CsAuZnSe2 [Cmme]; HSE06; formation energy -0.87 eV/atom
Pb<sub>2</sub>OF<sub>2</sub>(100) surface [P4<sub>2</sub>/nmc, #137], thickness t = 12.3 Å; r2SCAN+rVV10; ionization potential 6.56 eV
K<sub>2</sub>PtTe<sub>2</sub> [C2/m, #12], neutral Pt monovacancy, 35-atom host supercell, chemical potentials taken from the elemental phases; TPSS (remark: doubtful: it includes the strain energy of another functional's geometry); formation energy 1.60 eV
RbSn<sub>2</sub>Cl<sub>5</sub> [Fmmm, #69], Au substitutional on Sn, 1 of 8 replaced; r2SCAN; substitution energy 2.39 eV
orthorhombic AgAlO<sub>2</sub>, As substitutional on Al, 1 of 8 replaced; HSE06; theoretical widest gap near the Fermi level 2.062 eV; theoretical gap between filled and empty levels 2.062 eV [measured: undoped AgAlO2 (Pna21): band gap 2.83 eV]
YPd<sub>2</sub>Sn [P6<sub>3</sub>/mmc, #194], neutral Sn-on-Pd antisite defect, 32-atom host supercell, chemical potentials taken from the elemental phases; r2SCAN (remark: doubtful); formation energy 1.33 eV
MgAlGaO<sub>4</sub> [Imma, #74]; LDA (remark: doubtful: it includes the strain energy of another functional's geometry); energy of mixing from MgAl2O4 and MgGa2O4 in the Fd-3m structure 7.305 meV/atom
ZrSnS<sub>4</sub> [P2<sub>1</sub>/m, #11]; rVV10; hole mass (harmonic mean over directions) 0.581 m_e; shear modulus (Hill average) 20.19 GPa; Young's modulus (Hill average) 51.07 GPa; Poisson's ratio (Hill average) 0.265
Ti<sub>7</sub>PtC<sub>5</sub> [Cm, #8], near configuration; PBEsol; density of states within about 0.4 eV of the Fermi level 0.516 states/eV per atom; interaction energy of the pair (negative for attraction) 0.825 eV
V<sub>2</sub>AgO<sub>6</sub>(100) surface [P-1, #2], thickness t = 10.4 Å; r2SCAN; largest spin moment on one atom 0.459 μB
Fe2Sn13 [P-1], (100) surface, 13.6 Å film; LDA; work function 4.40 eV
VMo<sub>3</sub>Ga<sub>2</sub>C<sub>2</sub> [P3m1, #156], neutral C-on-Ga antisite defect (next to 6 Ga and 6 Mo), calculated in a cell of 32 atoms; r2SCAN; density of states within about 0.4 eV of the Fermi level 0.540 states/eV per atom
InSe [C2/m, #12]; PET-MAD-S 1.6+D3(BJ) (machine-learned potential); volume 29.4 Å³/atom
ordered In<sub>0.5</sub>Ga<sub>0.25</sub>Al<sub>0.25</sub>N [Amm2, #38], neutral In monovacancy, 32-atom host supercell, chemical potentials taken from the elemental phases; LDA (remark: doubtful: it includes the strain energy of another functional's geometry); formation energy 6.27 eV
AgCd<sub>2</sub>AlS<sub>4</sub>(100) surface [I-42m, #121], thickness t = 14.3 Å; HSE03; electron affinity 4.89 eV
Ba<sub>2</sub>Zn<sub>6</sub>Sn<sub>3</sub> [P31m, #157], Cs substitutional on Ba, 1 of 6 replaced; optB88-vdW (remark: doubtful: it includes the strain energy of another functional's geometry); substitution energy 1.57 eV
La<sub>3</sub>Pt<sub>4</sub>Ge<sub>4</sub> [Immm, #71], neutral Ge monovacancy (3-fold site), 33-atom host supercell, chemical potentials taken from the elemental phases; PET-OMat-S (machine-learned potential); formation energy 2.02 eV
VAlO<sub>3</sub>(110) surface [P2<sub>1</sub>/m, #11], thickness t = 10.4 Å; r2SCAN+D3(BJ)-ATM (remark: not the ground state); largest spin moment on one atom 1.661 μB
BaV<sub>3</sub>O<sub>8</sub> [P2<sub>1</sub>/m, #11], La substitutional on Ba, 1 of 4 replaced; PBEsol; substitution energy -0.02 eV
Ta<sub>2</sub>RuCoSi<sub>2</sub> [R-3m, #166]; r2SCAN; volume 16.2 Å³/atom
Co<sub>2</sub>Pt<sub>2</sub>NiAl, (110) surface slab, ≈8-Å-thick layer; PBEsol; lattice constant a 3.806 Å; lattice constant b 10.25 Å; mean distance to the nearest neighbour 2.450 Å; height between the outermost atoms 6.134 Å
LaIrIn<sub>4</sub>(001) surface [Pmma, #51], thickness t = 22.3 Å; vdW-DF-C09; density of states within about 0.2 eV of the Fermi level 0.328 states/eV per atom
Ca3Ir4Sn4 [I-43m]; r2SCAN; formation energy -0.56 eV/atom
Pt<sub>2</sub>Cu(001) surface [I4/mmm, #139], thickness t = 5.6 Å; r2SCAN; density of states within about 0.2 eV of the Fermi level 1.666 states/eV per atom